DFT results

Crystal; Symmetry; Case; Theory; Remark; Result; measured
Sr3Ga2Sn3; P2_1/m, No. 11; -; HISS; -; calculated HOMO-LUMO energy gap ΔE_HL 0.000 eV; -
FrK2CrO4(100) slab; I-42m, No. 121; d_slab = 6.4 Å; DFT-r2SCAN; -; ionization potential 1.53 eV; -
Y10In3Te3; P-62m, No. 189; In_Te^0, simulation box of 32 atoms; HSE12s; -; electronic density of states near the Fermi level (within about 0.4 eV) 0.597 states/eV per atom; -
CdInSbSe; R3m; -; HSEsol; -; calculated energy gap 0.30 eV; -
Hf3ZrCo2; Pmc21; -; PET-OMat-S (machine-learned potential); -; ΔH_f -0.31 eV/atom; -
TaNO; C2/m; -; DFT-r2SCAN; -; ΔH_f -2.16 eV/atom; -
SrGeF6(11-20) slab; R-3m, No. 166; d_slab = 3.6 Å; DFT-PBEsol; -; EA 3.09 eV; -
Ti2CF2; P-3m1, No. 164; free-standing 2D crystal, 3 ML; PBEsol+DMFT; -; calculated energy gap 0.00 eV; -
HfTaAg; P4/nmm, No. 129; -; DFT-PBEsol; -; atomic volume 18.4 Å3/atom; -
LaUAs2; P4/mmm, No. 123; -; DFT-PBEsol; -; lowest optical-branch frequency at the BZ center (negative for an imaginary mode) 73.86 cm^-1; -
RbBe2F5; C2, No. 5; V_Be^0, 32-atom supercell, referenced to the pure elements; DFT-PBEsol; -; E_form 11.39 eV; -
SiSn; P2/m, No. 10; V_Sn^0 (next to 3 Si and 1 Sn), simulation box of 24 atoms; DFT-HSE06; -; electronic density of states near the Fermi level (within about 0.4 eV) 0.198 states/eV per atom; -
Ba2MgCu3As4; P-4m2, No. 115; As_Cu^0 (4-fold site), simulation box of 30 atoms; DFT-r2SCAN; -; "mean radial shift ⟨Δr⟩ of the defect's first neighbours (negative if inward) 0.218 Å; maximum host-atom displacement Δr_max 0.276 Å"; -
LiScI4; C2/m; sheet, 4 layers; sX-LDA; -; EA 4.45 eV; -
K2MnHgCl6; P-1, No. 2; -; DFT-HSE06; "not the ground state; doubtful: the cells may differ in a second way, such as a distortion that only some of them made, so their differences needn't come from the stated change"; calculated energy gap 2.53 eV; -
Sc3Rh2In3(10-10) slab; P-62m, No. 189; d_slab = 6.4 Å; HISS; -; electron work function 3.70 eV; -
Al; P31m, No. 157; V_Al^0 (site 1 of 4), 54-atom supercell, referenced to the pure elements; mBEEF; -; E_form 0.57 eV; -
B2 NiAl; Pm-3m; -; PET-OMat-S (machine-learned potential); -; atomic volume 12.0 Å3/atom; volume 11.96 Å³/atom (diffraction)
TiRuSi(010) slab; Pnma, No. 62; d_slab = 7.9 Å; r2SCAN+D3(BJ)+SOC; doubtful: it includes the strain energy of another functional's geometry; surface energy per unit area 3.06 J/m²; -
Cd2HgS2Te; Imm2; (010) surface, 12.9 Å film; optB86b-vdW; doubtful: it includes the strain energy of another functional's geometry; surface energy per unit area 0.51 J/m²; -
RuIr7; Fm-3m, No. 225; -; r2SCAN+rVV10; -; electronic density of states near the Fermi level (within about 0.4 eV) 0.900 states/eV per atom; -
TiV5(100) slab; Cmmm, No. 65; d_slab = 8.6 Å; HSEsol; -; electron work function 5.00 eV; -
K2Cd2STe2; C2/m, No. 12; Cl_S, 1-in-4 replacement; DFT-r2SCAN; -; substitution energy 0.20 eV; -
MgHgZn2S4; I-42m, No. 121; -; AM05; -; "calculated widest gap in the density of states around E_F 1.769 eV; calculated HOMO-LUMO energy gap ΔE_HL 1.769 eV"; -
Mo8Rh4Al3Ni; I4/mmm, No. 139; -; DFT-PBEsol; -; "electronic density of states near the Fermi level (within about 0.4 eV) 0.696 states/eV per atom; G_VRH 107.1 GPa; Hill Young's modulus E_H 279.6 GPa; highest Γ-point phonon frequency of the simulation cell 383.0 cm^-1; alloy formation enthalpy from the P4/mmm parent compounds Mo2RhAl and Mo2RhNi -2.898 meV atom⁻¹; Poisson's ratio (Voigt–Reuss–Hill average) 0.305"; -
Ra2PbTeO6(110) slab; Fm-3m, No. 225; d_slab = 12.3 Å; MS-B86bl; -; EA 2.72 eV; -
La2Ru2Ga2C; C2/m, No. 12; -; MACE-MPA-0 (machine-learned potential); without LO-TO splitting; highest optical phonon frequency at Γ 715 cm^-1; -
MoCoGe4; Pmc2_1, No. 26; -; PET-OMat-S (machine-learned potential); -; lowest optical-branch frequency at the BZ center (negative for an imaginary mode) 48.48 cm^-1; -
Pt5GaBi; P4/mmm, No. 123; Pb_Bi, 1-in-4 replacement; DFT-PBEsol; -; substitution energy -0.03 eV; -
Ca3Ag2Zn; P4/mmm; (110) surface, 10.2 Å film; DFT (LDA); doubtful: it includes the strain energy of another functional's geometry; surface energy per unit area 0.74 J/m²; -
Co3GaGe2; P6/mmm, No. 191; O_i^0, 36-atom supercell, referenced to the pure elements; DFT-r2SCAN; doubtful; E_form -0.07 eV; -
RuAsSe; P2_1/c, No. 14; -; rSCAN; -; "calculated widest gap in the density of states around E_F 0.705 eV; calculated HOMO-LUMO energy gap ΔE_HL 0.705 eV"; -